Q: What does LDA give for an isolated sheet of AgSb₂AlSe₅ (space group P3m1) (1-layer-thick film) (remark: doubtful: it includes the strain energy of another functional's geometry)?
A: The formation energy is -0.28 eV per atom.

Q: What does PET-MAD-S 1.6 (machine-learned potential) give for a sheet of Mo3SeS5?
A: The formation energy is -0.95 eV per atom.

Task: estimate the optB86b-vdW result for Pt2Mo-type VNi₂ (space group Immm) (remark: doubtful: it includes the strain energy of another functional's geometry).
Answer: formation energy -0.26 eV per atom

Q: What does PBE give for ordered Sn₀.₂₅Si₀.₅Ge₀.₂₅O₂ (space group Pm)?
A: The formation energy is -1.99 eV per atom.

Task: estimate the PBEsol result for ordered Mg₀.₇₅Zn₀.₂₅S (space group P4̄3m).
Answer: formation energy -1.26 eV per atom

Task: estimate the PBEsol result for CoAl6 (space group I4/mmm).
Answer: formation energy -0.18 eV per atom

Task: estimate the PET-MAD-S 1.6 (machine-learned potential) result for ordered Cs₀.₈Rb₀.₂F (space group C2/m).
Answer: formation energy -2.88 eV per atom

Task: estimate the PET-MAD-S 1.6 (machine-learned potential) result for an isolated sheet of BiSbSe₂Te.
Answer: formation energy -0.26 eV per atom

Task: estimate the PBE+D3(BJ) result for TaW₃Se₈ (space group Pmm2).
Answer: formation energy -0.62 eV per atom

Q: What does LDA give for Cs₂PtC₂ (space group P3̄m1) (remark: doubtful: it includes the strain energy of another functional's geometry)?
A: The formation energy is -0.03 eV per atom.

Q: What does PBE give for Ru₂CoNi₃Al₆ (space group Cmmm)?
A: The formation energy is -0.66 eV per atom.

Task: estimate the r2SCAN result for MgCd₃Zn₂O₆ (space group P3m1).
Answer: formation energy -1.58 eV per atom

Q: What does LDA give for an isolated sheet of HfTe₂ (hafnium(IV) telluride) (space group P3̄m1) (1-layer-thick film) (remark: doubtful: it includes the strain energy of another functional's geometry)?
A: The formation energy is -0.73 eV per atom.

Task: estimate the PET-OMAD-S (machine-learned potential) result for TlBiSeTe (space group R3m).
Answer: formation energy -0.35 eV per atom

Task: estimate the PBE+rVV10L result for Ca₂SnO₄ (dicalcium stannate) (space group Pbam) (remark: doubtful: it includes the strain energy of another functional's geometry).
Answer: formation energy -2.61 eV per atom

In the lab, Co2FeGe (Fm-3m) shows a formation enthalpy of -46.39 kJ/mol (powder, 298 K, high-temperature direct synthesis calorimetry).
Task: estimate the PBEsol result for Heusler Co₂FeGe (space group Fm3̄m).
Answer: formation energy -0.19 eV per atom

Q: What does r2SCAN give for Al₂CO (aluminium monoxycarbide) (space group P6̄m2)?
A: The formation energy is -1.43 eV per atom.

Q: What does PBEsol+D3(BJ) give for ordered Cs₀.₅K₀.₅TlO (space group P1̄) (remark: doubtful: it includes the strain energy of another functional's geometry)?
A: The formation energy is -1.04 eV per atom.

Task: estimate the PBE result for ordered W₀.₆Mo₀.₄ (space group Fmmm).
Answer: formation energy 0.00 eV per atom

Experimentally, NbSi2 (P6422) has a formation enthalpy of -138.1 kJ/mol (hexagonal, 298 K).
Task: estimate the MACE-MPA-0 (machine-learned potential) result for C40 NbSi2 (space group P6422).
Answer: formation energy -0.57 eV per atom

Task: estimate the PET-OMAD-S (machine-learned potential) result for an isolated sheet of SnMoS₂Se₂ (space group Pm) (1-layer-thick film) (remark: doubtful: it includes the strain energy of another functional's geometry).
Answer: formation energy -0.31 eV per atom

Q: What does PBE+D3(BJ) give for PbMnCl₂I₂ (space group P2/m)?
A: The formation energy is -1.00 eV per atom.

Q: What does LDA give for a sheet of W2Se3S (space group Cm) (1 layer) (remark: doubtful: it includes the strain energy of another functional's geometry)?
A: The formation energy is -0.61 eV per atom.

Q: What does PBEsol give for Zn₂AsBr (space group P2)?
A: The formation energy is -0.34 eV per atom.